Q: What does PBEsol give for SrO$_{3}$ [Aea2] (under 5 GPa pressure) (remark: without LO-TO splitting)?
A: The highest zone-center phonon frequency is 930 cm-1.

Task: estimate the r2SCAN result for Cd$_{3}$Ir$_{2}$Fe [P4/mmm] (remark: not the ground state; without LO-TO splitting).
Answer: highest zone-center phonon frequency 209 cm-1

Q: What does PBEsol+D3 give for RbInO2 [R-3m] (remark: without LO-TO splitting)?
A: The highest zone-center phonon frequency is 475 cm-1.

Task: estimate the MACE-MPA-0 (machine-learned potential) result for RuCrZrTa [P4mm] (remark: without LO-TO splitting).
Answer: highest zone-center phonon frequency 225 cm-1

Q: What does PBEsol give for LiNbO3-type TiZnO$_{3}$ [R3c] (-1.6% uniaxial deformation along [1-100]) (remark: without LO-TO splitting)?
A: The highest zone-center phonon frequency is 772 cm-1.

Task: estimate the r2SCAN result for B2AsP [P-4m2] (remark: without LO-TO splitting).
Answer: highest zone-center phonon frequency 767 cm-1

Q: What does PET-OMat-S+D3(BJ) (machine-learned potential) give for Sn$_{2}$ZnBeAs$_{4}$ [I-4] (remark: without LO-TO splitting)?
A: The highest zone-center phonon frequency is 526 cm-1.

Task: estimate the r2SCAN result for BN [F-43m] (remark: without LO-TO splitting).
Answer: highest zone-center phonon frequency 1043 cm-1
Measurements on it find a highest zone-centre phonon of 1054 cm⁻¹.

Q: What does PBEsol give for Co₄HfTiSi₄ [Cmmm] (remark: without LO-TO splitting)?
A: The highest zone-center phonon frequency is 549 cm-1.

Task: estimate the PET-OMAD-S (machine-learned potential) result for Ca$_{3}$PCl$_{3}$ [Pm-3m] (remark: without LO-TO splitting).
Answer: highest zone-center phonon frequency 274 cm-1

Q: What does r2SCAN give for In$_{2}$CuAgS$_{4}$ [I-4] (under 4 GPa pressure) (remark: without LO-TO splitting)?
A: The highest zone-center phonon frequency is 343 cm-1.

Task: estimate the r2SCAN result for MoNbZrP$_{3}$ [R3] (lattice parameters set to TaNbMoP$_{3}$ values) (remark: without LO-TO splitting).
Answer: highest zone-center phonon frequency 420 cm-1